At the r²SCAN level, PaIO6 (R-3) shows a maximum zone-center phonon frequency without the nonanalytic correction of 843 cm^-1, a ν (strongest Raman line) of 555 cm^-1, a Raman scattering efficiency of the strongest peak above 50 cm⁻¹ of 546.4 10⁻⁹ per cm and steradian, a total Raman efficiency S_tot for shifts above 50 cm⁻¹ without LO lines of 1513.8 10⁻⁹ per cm and steradian and a Raman peak area ratio A_strongest/A_total for non-LO modes above 50 cm⁻¹ of 36 %.
At the a learned potential, harmonic, on a structure that the potential relaxed and DFT didn't level, ZrTi4H5 (P42/m) (element: H) shows a frequency of the softest zone-centre optic mode with a machine-learning interatomic potential (negative when imaginary) of 139 cm^-1, a highest zone-centre mode wavenumber from an ML force field neglecting LO/TO splitting of 1437 cm^-1, a lowest phonon frequency at cell-doubling wavevectors from a machine-learning potential (negative if imaginary) of 81 cm^-1, a largest imaginary phonon frequency from a machine-learning potential (given as negative, 0 if none) of 0 cm^-1, a maximum phonon frequency (machine-learning potential) of 1439 cm^-1 and a mean phonon frequency ⟨ω⟩ (MLIP) of 761 cm^-1.
According to r2SCAN+U+rVV10, Cs2MnBr6 (Fm-3m) has an electron band mass of 1.72 m_0.
At the r²SCAN level, calcium lead bromide (CaPbBr4) (P21212) shows a conduction-band density of states effective mass of 2.44 m_0, an electron effective mass in the lightest direction of 1.10 m_0, an effective electron mass mn* in the direction of largest mass of 1.61 m_0, a splitting between the lowest and next conduction bands at the conduction band minimum of 0.22 eV, a hole DOS mass of 2.83 m_0 and a minimum eigenvalue of the hole effective-mass tensor of 1.17 m_0.
At the r2SCAN+rVV10 level, cubic K2LiAlF6 (Fm-3m) shows a lowest zone-centre optical mode frequency of 130 cm^-1 and a top of the phonon spectrum at Γ with the LO–TO correction applied of 661 cm^-1.
According to HSE06, half-Heusler ScPtSb (F-43m) has a computed band gap Eg of 0.9 eV.
According to evGW0 from PBE, antifluorite sodium oxide has a minimum direct band gap (evGW0) of 4.43 eV.
At the HSE06 level, Al2O2(O2) (C2/m) shows a cell volume per atom of 9 Å3/atom. In the lab, Al2O2(O2) (Pnma) shows a volume of 9.87 Å³/atom (diffraction).
At the r2SCAN+rVV10 level, SbBO3 (P21) (remark: without LO-TO splitting) shows a highest optical phonon frequency at Γ of 1380 cm^-1.
According to r2SCAN+rVV10, cesium gold telluride (Cs3AuTe2) (C2/c) has a cell volume per atom of 47 Å3/atom.
At the r²SCAN level, AgGaSiS4 (I-4) shows a magnetic moment of 0.0 Bohr magnetons per atom.
According to r2SCAN+rVV10, sodium lanthanum antimonide (NaLaSb2) (P4/nmm) has a magnetic moment of 0.0 Bohr magnetons per atom.
According to r2SCAN, of the electrons alone, at long wavelengths, tantalum vanadium oxide (TaVO5) (Cc) has a refractive index n of 2.183 and a birefringence of 0.165.
At the r²SCAN level, molybdenum zinc carbide (Mo3Zn2C) (P4132) shows a ρ of 9.05 g/cm³, a ΔE vs. competing phases of 28 meV per atom, a cohesive energy (E_coh) of 4.65 eV/atom and a Fermi-level density of states of 0.26 per eV per atom.
According to r²SCAN, Ce2AsON (P3m1) has a maximum-to-minimum directional phonon thermal conductivity ratio at 300 K from the r²SCAN functional of 1.2, a lattice thermal conductivity along the least conductive direction at 300 K (r2SCAN) of 9.31 W/(m K), a mean fractional phonon linewidth at T = 300 K from r²SCAN Boltzmann transport calculations of 1.5 %, a lattice thermal conductivity along the most conductive direction at 300 K (BTE, r2SCAN) of 11.41 W/(m K), a Λ50 at 300 K (phonon BTE, r2SCAN) of 37.3 nm and an average LTC at 300 K excluding isotope scattering, from r2SCAN Boltzmann transport calculations of 10.73 W/(m K).
At the PBEsol level, LiZr2RhIn2 (P4/mmm) shows an enthalpy of formation of -0.5 eV/atom.
At the r²SCAN level, Cs2CaSiO4 (Cmc21) shows an enthalpy of formation of -2.6 eV/atom.
At the r2SCAN+rVV10 level, indium niobium sulfide (InNb6S8) (P-3) shows a magnetic moment of 0.0 Bohr magnetons per atom.
According to evGW0 from r2SCAN, potassium lead tantalum oxide (KPb2Ta3O10) (P4/mmm) has a minimum direct band gap (evGW0) of 4.71 eV.
According to r²SCAN, sodium lithium arsenide (Na2Li7As3) (I4/mmm) has an enthalpy of formation of -0.7 eV/atom.
At the r2SCAN with independent particles and HSE06's gap, at 589 nm level, barium hexaselenohypodiphosphate (P21/c) shows a birefringence at 589 nm (if below the direct band gap) of 0.137 and a refractive index at 589 nm (for photon energies below the direct gap) of 2.52.
According to HSE06, Cs3Ge3BrCl8 (Cm) has a computed band gap Eg of 2.2 eV.
At the r2SCAN+rVV10 level, Y2SbI2 (P-3m1) shows a lowest plasma energy ħω_p over all polarisations of 0.68 eV, a flat-surface solar absorptance of 66 %, a negative of the ratio of the real to the imaginary part of the permittivity at 633 nm of 0.00 and a R(633 nm) of 26 %.
At the r2SCAN, for the best-conducting or the mean polarisation level, lithium magnesium germanide (LiMg2Ge) (Fm-3m) shows a lowest plasmon resonance energy (max-conductivity or avg. polarization) of 12.91 eV.